First-principles data

monoclinic TaW2 (C2/m), (001) surface, 12.1 Å thick film by vdW-DF-cx → theoretical bandgap 0.0 eV
hexagonal Ti3Pd3Ge2Si (P-62m), (10-10) surface, 22.6 Å thick film by LDA → theoretical bandgap 0.0 eV
Ag4Hg2SiGeS8 (Pm) by PBEsol → theoretical bandgap 0.4 eV
orthorhombic Sn3Si3N8 (Imm2) by evGW0@r²SCAN → theoretical bandgap 2.8 eV
rhombohedral Y5CN4 (R-3m), (11-20) surface, 6.9 Å thick film by HISS (remark: doubtful) → theoretical bandgap 0.9 eV
Zr5Cu2Al (I4/mmm) by r²SCAN+D3(BJ)-ATM+SOC → theoretical bandgap 0.0 eV
monoclinic Nb2Co7 (C2/m), (001) surface, 17.5 Å thick film by HSE06 → theoretical bandgap 0.0 eV
rhombohedral Sc3Hf3Ti2N8 (R-3m) by BLYP → theoretical bandgap 0.0 eV
monoclinic Ba8N4BrClI2 (P2/m) by HSE06 → theoretical bandgap 2.0 eV
trigonal KCrOsO6 (P312), (11-20) surface, 7.6 Å thick film by HSE06 (remark: not the ground state) → theoretical bandgap 0.9 eV
tetragonal Pb2SeTe (I4_1/amd), (100) surface, 6.3 Å thick film by HISS+SOC → theoretical bandgap 1.4 eV; vs experimental value: bulk PbSe0.5Te0.5 (alloy, Fm-3m): band gap = 0.3 eV (300 K, optical gap)
monoclinic Hf3TiS2Se6 (C2) by GLLB-SC → theoretical bandgap 0.7 eV
tetragonal LiAg3Cl4 (I-42m) by r²SCAN0 → theoretical bandgap 4.3 eV
Hf3RhCo2Al3, (10-10) film, about 12 Å thick (on the ordered crystal's own axes), with Ti for the outermost Hf by HISS → theoretical bandgap 0.0 eV
FeRh2Co (I-4m2), (100) surface, 3.6 Å film by HSE06 → theoretical bandgap 0.0 eV
triclinic CuAg3Cd2Ge2S2Te6 (P1) by TASK → theoretical bandgap 0.6 eV
PtSSe (C2/m), sheet, 2 layers by r²SCAN+D3(BJ) → theoretical bandgap 0.9 eV
monoclinic HgMg2Zn2SeTe4 (Cm) by LDA → theoretical bandgap 0.4 eV
Fe3Ga2 (R-3m), (11-20) surface, 4.0 Å film by PBEsol+SOC → theoretical bandgap 0.0 eV
tetragonal CoPtCuAl5 (P4mm), (110) surface, 6.0 Å thick film by HSE12s → theoretical bandgap 0.0 eV
Y2Ni2Sn, (010) film, t ≈ 11 Å, outermost Ni atoms replaced with Pd by HISS → theoretical bandgap 0.0 eV
ZrTa3Ga2 (Fmm2), (110) surface, 8.9 Å film by HISS → theoretical bandgap 0.0 eV
monoclinic Zr2CoSi2 (C2/m), (010) surface, 7.7 Å thick film by HSE06 → theoretical bandgap 0.0 eV
monoclinic PbSn5Te6 (C2/m), (010) surface, 20.1 Å thick film by HSEsol → theoretical bandgap 0.3 eV